DFT results

compound; space group; case; experimental value; theory; volume [Å3/atom]
wurtzite magnesium oxide; -; -; MgO (Fm-3m): volume 9.31 Å³/atom (296 K, diffraction); PBEsol; 11.8
low cristobalite (silica); -; at 3 GPa; SiO2 (P41212) at ambient pressure: volume 14.40 Å³/atom (338 K, diffraction); LAK; 12.3
2H-silicon carbide; -; at 5 GPa; SiC (P63mc) at ambient pressure: volume 10.34 Å³/atom (diffraction); PET-MAD-S 1.6 (machine-learned potential); 10.1
ZrRuNiSi2; I-4m2; -; -; PBEsol; 14.3
CsCl-type lithium iodide; -; -; LiI (Fm-3m): volume 27.00 Å³/atom (diffraction); LDA; 26.6
hexagonal ScAuGe; P63mc; at 5 GPa; ScAuGe (P63mc) at ambient pressure: volume 18.34 Å³/atom (diffraction); PBEsol; 17.5
cubic Rb3AgCl4; Pm-3m; -; -; PBEsol; 31.0
hexagonal close-packed yttrium; -; -; volume 33.79 Å³/atom (diffraction); r2SCAN; 33.5
fcc titanium; -; +1.6% biaxial strain in the (111) plane; unstrained Ti (P63/mmc): volume 17.66 Å³/atom (diffraction); optB86b-vdW; 17.2
MgZnO2; P4/mmm; +0.8% biaxial strain in the (110) plane; -; WC; 9.7
wurtzite cadmium sulphide; P63mc; -; volume 25.12 Å³/atom (diffraction); MS2; 25.5
cubic ordered K0.25Li0.75Br; Pm-3m; -; -; PBE; 26.5